Calculations on Ga2PBi (P-4m2, #115) with PET-OMAD-S (machine-learned potential) yield a mean atomic volume of 25.3 Å^3/atom. With r²SCAN, we obtain for NbVNi4 (Cmmm) a mean atomic volume of 12.2 Å^3/atom. Calculations on LiMg2NTe (P4/mmm, #123) with PBEsol yield a mean atomic volume of 15.8 Å^3/atom. With PET-OMat-S+D3(BJ) (machine-learned potential), we obtain for Al3PAs2 (P3m1, #156) (+0.8% biaxial strain in the (0001) plane) a mean atomic volume of 22.1 Å^3/atom. Calculations on LaNiP (I4_1md, #109) with MACE-MPA-0 (machine-learned potential) yield a mean atomic volume of 19.1 Å^3/atom. Calculations on Sc3HfGa2C2 (P3m1, #156) with LDA yield a mean atomic volume of 16.0 Å^3/atom. Calculations on GaAl2BN4 (I-4, #82) (at 9 GPa) with TM yield a mean atomic volume of 9.0 Å^3/atom. Calculations on Cu2In2SO3 (Cm, #8) with PBEsol (remark: doubtful: the cells may differ in a second way, such as a distortion that only some of them made, so their differences needn't come from the stated change) yield a mean atomic volume of 14.5 Å^3/atom. Calculations on Pb3ZnS3Te (R3m, #160) with PBEsol+U yield a mean atomic volume of 27.4 Å^3/atom. Calculations on HfZrTiSe6 (P312, #149) with r2SCAN+D3(BJ) yield a mean atomic volume of 24.2 Å^3/atom. With PBEsol, we obtain for Lu2C3N6 (R32, #155) (+2.25% biaxial strain in the (10-10) plane) a mean atomic volume of 15.2 Å^3/atom. In the lab, unstrained Lu2C3N6 (R32) shows a volume of 15.16 Å³/atom (293 K, diffraction). Calculations on GeC (P-6m2) (-1% biaxial strain in the (0001) plane) with TM yield a mean atomic volume of 11.8 Å^3/atom. With HSE06, we obtain for trigonal BaSi2 (P-3m1) (+0.75% biaxial strain in the (0001) plane) a mean atomic volume of 25.7 Å^3/atom. Experiment gives unstrained BaSi2 (P-3m1) a volume of 25.20 Å³/atom (diffraction). With PET-OMat-S (machine-learned potential), we obtain for BeHgZn2Te4 (I-4) a mean atomic volume of 29.3 Å^3/atom. Calculations on ordered Hg0.25Zn0.75S0.25Se0.75 (P3m1, #156) with r²SCAN yield a mean atomic volume of 23.5 Å^3/atom. Calculations on Sc3AlN (P6_3/mmc, #194) with r²SCAN yield a mean atomic volume of 17.7 Å^3/atom.